Zr3Hf3N8 in Imm2 by optB88-vdW (remark: doubtful: it includes the strain energy of another functional's geometry) -> formation energy per atom -1.9 eV/atom
InGa3Al2P2As4 in P1, +2% [100] uniaxial strain, lateral dimensions fixed by DFT-PBEsol -> average distance from each atom to its closest neighbor 2.423 Å, shortest As nearest-neighbour distance 2.443 Å, longest center-to-vertex distance in the As coordination polyhedron 2.618 Å
LiIr in P-6m2 by DFT-PBE (remark: doubtful) -> average DOS within approximately ±0.2 eV of the Fermi level 0.604 states/eV per atom
Al2NP in P3m1 by vdW-DF -> calculated bandgap energy 0.0 eV
SnGeSSe in Pmc21, -2% equibiaxial strain in (001) by HSE06@PBE -> calculated direct gap Eg,dir 1.307 eV
GeCo in Pm-3m by SCAN -> average DOS within approximately ±0.2 eV of the Fermi level 0.254 states/eV per atom, mean carrier speed at the Fermi energy 7.803 10⁵ m/s, spin polarisation in the vicinity of the Fermi level 26.51 %, largest local spin magnetic moment μ_spin 0.990 μ_B
Sb2SeTe2, two-dimensional crystal by DFT (LDA) (remark: doubtful) -> E_vac − E_VBM 5.6 eV
hexagonal diamond Si in P63/mmc by DFT-PBEsol -> Hill shear modulus 60.76 GPa, E_Hill 149.8 GPa, elastic constant C11 185.6 GPa, elastic constant C12 53.58 GPa, elastic constant C13 37.84 GPa [experiment: Si (Fd-3m): shear modulus = 66.6 GPa (isotropic aggregate from single-crystal data); Si (diamond, Fd-3m): Young's modulus = 169 GPa (298 K, in the (111) plane)]
MnCoPtNi in Pmmm by DFT-PBE -> mean atomic volume 13 Å³/atom
InAlPAs in R3m, biaxially strained by -1.5% in the (0001) plane, cell otherwise fixed by PBE0@PBE -> calculated direct gap Eg,dir 2.256 eV
LiMg2Hg in Fm-3m by r2SCAN+D3(BJ) -> mean atomic volume 19 Å³/atom
Cu2Sb-type MnAlGe in P4/nmm by DFT-PBEsol -> net magnetization 0.6 μB per atom [experiment: net moment = 0.567 μB/atom (extrapolated to 0 K, by magnetisation measurements, on a single crystal)]